Q: What does PET-OMat-S (machine-learned potential) give for B-type Lu2O3 (remark: without LO-TO splitting)?
A: The top optical phonon is 627 cm⁻¹.
In the lab, Lu2O3 (Ia-3) shows a highest zone-centre phonon of 612 cm⁻¹ (Raman).

Task: estimate the r2SCAN+SOC result for NbW2Mo9 in Immm (+0.75% biaxial strain in the (010) plane).
Answer: calculated band gap 0.00 eV

Q: What does HSE06 give for Hf3B4 in Immm?
A: The density of states within about 0.2 eV of the Fermi level is 0.200 states/eV per atom.

Task: estimate the rSCAN result for ZnCuLaGe2 in I-4m2.
Answer: calculated band gap 0.00 eV

Q: What does PBEsol give for ScCaAgF6 in P3?
A: The mean electron mass is 0.68 electron masses.

Task: estimate the MACE-MPA-0 (machine-learned potential) result for HgMg4Te5 in R3m.
Answer: lowest optical phonon at the zone centre (negative if imaginary) 19.92 cm⁻¹

Task: estimate the r2SCAN result for AlGa2PAs2 in P3m1 (2 GPa).
Answer: calculated smallest direct gap 1.703 eV

Task: estimate the r2SCAN result for C54 TiGe2 in Fddd ((100) in-plane biaxial strain of -1%).
Answer: lowest optical phonon at the zone centre (negative if imaginary) 96.17 cm⁻¹

Q: What does PET-OMat-S (machine-learned potential) give for Hg5Cd2Te7 in R3m?
A: The energy of formation is -0.25 eV per atom.

Q: What does rev-vdW-DF2 give for CoB in Pnma ((001) in-plane biaxial strain of -1.6%)?
A: The density of states within about 0.2 eV of the Fermi level is 0.191 states/eV per atom, the energy relative to the unstrained cell is 6.408 meV/atom and the mean in-plane stress, positive in tension is -8.525 GPa.

Q: What does PBEsol give for SrAl4O7 in C2/c (+2% biaxial strain in the (001) plane)?
A: The static permittivity is 10.4.

Q: What does LDA give for Ga3IrMg3Ge2 in P-62m?
A: The volume is 17.2 Å³ per atom.

Q: What does MGGAC give for Ga2Te2S3 in C2/m (remark: doubtful)?
A: The mean electron mass is 0.38 electron masses.

Task: estimate the PBEsol+D3 result for Al2AsSb in P3m1 ((0001) in-plane biaxial strain of -0.5%).
Answer: calculated smallest direct gap 0.366 eV

Q: What does PBEsol give for AlZr2C in C2/m?
A: The volume is 16.9 Å³ per atom.

Q: What does r2SCAN+SOC give for Al2Ga2As2PSb in P2?
A: The volume is 23.7 Å³ per atom.

Task: estimate the r2SCAN result for AlGaIn2O6 in P-6m2 ((0001) in-plane biaxial strain of +2.4%).
Answer: volume 11.5 Å³ per atom

Q: What does PBEsol give for YNaSeTe in R3m (remark: without LO-TO splitting)?
A: The top optical phonon is 203 cm⁻¹.

Q: What does r2SCAN give for Ca2PF in Pmmn?
A: The lattice constant a is 3.885 Å, the lattice constant b is 4.277 Å, the lattice constant c is 10.21 Å, the density is 2.548 g/cm³ and the mean distance to the nearest neighbour is 2.611 Å.

Q: What does PET-OMat-S (machine-learned potential) give for PtTi6Te2 in P-62m?
A: The volume is 18.3 Å³ per atom.

Task: estimate the r2SCAN result for Mo2C in P-31m.
Answer: density of states within about 0.2 eV of the Fermi level 0.635 states/eV per atom

Task: estimate the LDA result for PtNiGe2Si2 in R-3m (+1.2% uniaxial strain along [0001]).
Answer: calculated band gap 0.00 eV

Task: estimate the SOGGA result for AgRbPo in P4/nmm (remark: without LO-TO splitting).
Answer: top optical phonon 102 cm⁻¹

Q: What does PET-OMAD-S (machine-learned potential) give for quartz (SiO2) in P3_221 (shear strain of +2.25% between the [1-100] and [0001] directions)?
A: The lowest optical phonon at the zone centre (negative if imaginary) is 120.5 cm⁻¹.

Task: estimate the PBEsol result for RhZrLu2 in P4/mmm (in the Hf2ZrRh lattice).
Answer: lowest optical phonon at the zone centre (negative if imaginary) 84.05 cm⁻¹

Task: estimate the SG4 result for In2Al2As3Sb in R3m (+3% uniaxial strain along [1-100]).
Answer: energy relative to the unstrained cell 4.723 meV/atom and uniaxial stress, positive in tension 2.071 GPa

Q: What does PBEsol give for PbSiS2Se2 in C2?
A: The volume is 26.9 Å³ per atom.

Task: estimate the PET-MAD-S 1.6 (machine-learned potential) result for A15 Nb3Si.
Answer: energy of formation -0.41 eV per atom

Task: estimate the r2SCAN result for InIr2Zr in Pmmm.
Answer: energy of formation -0.66 eV per atom

Task: estimate the MACE-MPA-0 (machine-learned potential) result for Zn3Cd2S2Te3 in R3m (1 GPa).
Answer: volume 28.0 Å³ per atom

Task: estimate the PBEsol result for cubic Pt3Zr.
Answer: electron-phonon coupling constant λ 0.061 and electrons' mean free path at 300 K 99.81 nm

Q: What does BLYP give for Y2CO in R-3m (remark: doubtful: the average over energy may be far from the value at the Fermi level itself, and can even change the other way)?
A: The density of states within about 0.4 eV of the Fermi level is 0.230 states/eV per atom.